Computed values

When La3ScGe3 [P-6m2] is calculated with SevenNet-l3i5 (machine-learned potential), the V/N is 28.2 Å³/atom.

When SiSn [P63mc] (+2% uniaxial strain along [1-100], other dimensions held) is calculated with GGA-PBE, the strain-induced change in total energy is 3.694 meV atom⁻¹ and the uniaxial stress (tension positive) is 2.009 GPa.

When tin monoxide [Pmn21] (-2% biaxial strain in the (010) plane) is calculated with rVV10, the CBM effective mass is 0.32 m_0.

When PdNiSi4 [R-3m] is calculated with PET-OMat-S (machine-learned potential) (remark: doubtful: it relaxed to a cell whose proportions differ from the given one's by over 8%; without LO-TO splitting), the highest-frequency Γ mode without LO–TO splitting is 336 cm-1.

We ran rev-vdW-DF2 on Sn3S2Se [C2/m] and found that its V/N is 25.1 Å³/atom.

We ran r²SCAN on V2MoRu3Si3 [Amm2] and found that its V/N is 13.7 Å³/atom.

When marcasite-type OsAs2 is calculated with DFT-LDA, the V/N is 16.6 Å³/atom. When it is measured, the volume is 16.66 Å³/atom (298 K, diffraction).

When ordered MoS0.5Se1.5 [P3m1] is calculated with optB88-vdW, the V/N is 20.4 Å³/atom.

We ran AM05 on NbTiCo4 [F-43m] (remark: doubtful: it includes the strain energy of another functional's geometry) and found that its formation energy from the elements is -0.30 eV per atom.

We ran GGA-PBEsol on Li3Zn [Fm-3m] and found that its density of states N(E) averaged over approximately EF ± 0.2 eV is 0.454 states/eV per atom, its mean magnitude of the group velocity on the Fermi surface is 7.434 10⁵ m/s, its Hill-averaged shear modulus GH is 9.38 GPa, its VRH-averaged elastic modulus E is 25.04 GPa, its elastic stiffness coefficient c11 is 28.07 GPa and its elastic stiffness coefficient c12 is 23.77 GPa.

We ran PET-MAD-S 1.6 (machine-learned potential) on YAlN2 [P-4m2] and found that its elastic stiffness coefficient c44 is 55.97 GPa, its Hill-averaged Poisson ratio is 0.369, its speed of sound (longitudinal, polycrystalline) is 6.862 km/s, its transverse wave speed cT in a polycrystalline solid is 3.123 km/s and its Debye temperature (elastic) is 435.0 K.

We ran GFN1-xTB (tight binding) on ordered WSe1.75S0.25 [Cm] (remark: doubtful) and found that its CBM effective mass is 0.57 m_0.

We ran GGA-PBEsol on SrLaCoO4 [Cmcm] (remark: doubtful: it includes the strain energy of another functional's geometry) and found that its formation energy from the elements is -2.50 eV per atom.

When SnGeSTe [R3m] is calculated with r²SCAN, the lattice parameter a is 4.131 angstrom, the cell length c is 21.89 angstrom, the theoretical density is 5.405 g/cm^3 and the mean distance to the closest neighbouring atom is 2.764 angstrom.

When La3AlP [Pm-3m] is calculated with GGA-PBEsol, the density of states N(E) averaged over approximately EF ± 0.2 eV is 0.660 states/eV per atom, the Hill-averaged shear modulus GH is 28.56 GPa, the VRH-averaged elastic modulus E is 72.42 GPa, the elastic stiffness coefficient c11 is 138.5 GPa, the elastic stiffness coefficient c12 is 8.73 GPa and the elastic stiffness coefficient c44 is 15.27 GPa.

When TiPdSi2 [P21/m] (+2.4% biaxial strain in the (100) plane, other dimensions held) is calculated with PBEsol+SOC, the calculated Eg is 0.00 eV.

We ran DFT-LDA on Sc4Al3N7 [R-3m] (-4.5% biaxial strain in the (0001) plane) and found that its calculated minimum direct band gap is 1.077 eV.

We ran optB88-vdW on NbMoN2 [P-6m2] and found that its density of states N(E) averaged over approximately EF ± 0.2 eV is 0.475 states/eV per atom and its mean magnitude of the group velocity on the Fermi surface is 4.593 10⁵ m/s.

When InAuSb2 [P3m1] is calculated with LDA (VWN), the density of states N(E) averaged over approximately EF ± 0.2 eV is 0.548 states/eV per atom and the mean magnitude of the group velocity on the Fermi surface is 6.270 10⁵ m/s.

We ran GGA-PBEsol on ordered Ba0.5Sr0.5TiO3 [Amm2] and found that its calculated Eg is 1.79 eV. When Ba0.5Sr0.5TiO3 (alloy, Pm-3m) is measured, the optical gap is 3.05 eV (film, spin-coated at 5500 rpm on Si, annealed at 850 C, Tauc plot from reflectance).

When ZrMoN2 [R-3m] (at 20 GPa) is calculated with GGA-PBE, the density of states N(E) averaged over approximately EF ± 0.2 eV is 0.492 states/eV per atom and the mean magnitude of the group velocity on the Fermi surface is 5.168 10⁵ m/s.

We ran GGA-PBE on Ga3AlP2As2 [I212121] and found that its ΔE vs. Pmm2 order is 0.421 meV atom⁻¹.

We ran PET-OMat-S (machine-learned potential) on CoPd [C2/m] (+1% biaxial strain in the (100) plane) and found that its V/N is 13.5 Å³/atom.

We ran GGA-PBEsol on RuIrO4 [Cmmm] (-1.6% biaxial strain in the (010) plane) and found that its density of states N(E) averaged over approximately EF ± 0.2 eV is 0.455 states/eV per atom, its strain-induced change in total energy is 12.96 meV atom⁻¹ and its mean biaxial stress (tension positive) is -12.54 GPa.